First-principles data

| crystal | space group | system | method | result | measured |
|---|---|---|---|---|---|
| Zn3InGaO6 | R3m | at 3 GPa | PBEsol | relative change in volume ΔV/V0 -1.782 % | - |
| orthorhombic LiTm₄MnO₈ | Cmmm, No. 65 | - | PBE+U | ΔHf -3.31 eV per atom | - |
| monoclinic CuZr | Cm, No. 8 | (010) in-plane biaxial strain of +1.5% | PET-OMAD-S (machine-learned potential) | ΔE vs. the undeformed cell 3.022 meV atom⁻¹; mean biaxial stress (tension positive) 1.865 GPa | - |
| ScN | P-6m2 | - | PBEsol | V/N 11.5 Å³ per atom | ScN (Fm-3m): volume = 10.94 Å³/atom (diffraction) |
| CoFe | Pm-3m | - | AM05 | incompressibility 228 GPa | bulk modulus = 188 GPa (300 K) |
| monoclinic In₄NPAs₂ | Cm, No. 8 | - | LDA | V/N 23.6 Å³ per atom | - |
| orthorhombic Ga₃AlN₂P₂ | Cmm2, No. 35 | - | PBEsol | longest N–X distance (X = first-shell neighbor) 2.050 Å | - |
| PdPtTe2 | P-3m1 | - | PBEsol | V/N 21.2 Å³ per atom | - |
| tetragonal Zr₂CuZnSi₄ | P-4m2, No. 115 | - | PET-OMAD-S (machine-learned potential) | ΔHf -0.60 eV per atom | - |
| tetragonal Na₂HgF₄ | I4/mmm, No. 139 | at a pressure of 2 GPa | r2SCAN | a-axis lattice constant 4.495 Å; c 11.68 Å; density 4.540 g/cm3; average nearest-neighbour interatomic distance 2.145 Å; average distance from the Na site to the atoms in its nearest-neighbour shell 2.081 Å | - |
| orthorhombic HfSn₃O₈ | Pmmm, No. 47 | strained +2.25% in shear between [100] and [001] | HSE06@PBE | theoretical Eg 3.04 eV | - |
| La2YSc3O9 | P4/mmm | - | PBE0+D3(BJ) | theoretical min. direct gap 4.823 eV | - |
| orthorhombic Zr₂MoRu₃Si₃ | Amm2, No. 38 | (001) in-plane biaxial strain of +0.75% | r2SCAN | density of states within about 0.2 eV of the Fermi energy 0.561 states/eV per atom; ΔE vs. the undeformed cell 1.940 meV atom⁻¹; mean biaxial stress (tension positive) 2.683 GPa | - |
| rhombohedral germanium selenide | R3m, No. 160 | - | PBEsol | frequency of the lowest Γ-point optical mode (negative values denote imaginary frequencies) 76.36 cm-1 | - |
| CdPbAs2 | Aem2 | - | LDA | V/N 28.3 Å³ per atom | - |
| orthorhombic InGaAsSb | Pmm2, No. 25 | - | PBE | V/N 29.7 Å³ per atom | - |